iron digermanide in P4/mmm, No. 123, ferromagnetic (100) planes stacked antiferromagnetically by AM05 → mean density of states in a window of roughly ±0.4 eV centred on EF 0.581 states/eV per atom, max. atomic spin moment ms 0.084 Bohr magnetons [experiment: FeGe2 (tetragonal Al2Cu type, I4/mcm): ordered moment = 1.2 μB (for Fe)]
NiSr3Sb2O9 in P-3m1, No. 164 by optB88-vdW → mean density of states in a window of roughly ±0.4 eV centred on EF 0.257 states/eV per atom, electron spin polarization in an energy window around EF -60.65 %, max. atomic spin moment ms 1.553 Bohr magnetons
Sn2AlIn2Mg in Ibam, No. 72 by SOGGA11 (remark: doubtful) → mean density of states in a window of roughly ±0.4 eV centred on EF 0.339 states/eV per atom
Co3Sr2O3S2 in Pbam, No. 55 by DFT-PBEsol (remark: not the ground state) → mean density of states in a window of roughly ±0.4 eV centred on EF 0.856 states/eV per atom, electron spin polarization in an energy window around EF -39.28 %, max. atomic spin moment ms 1.723 Bohr magnetons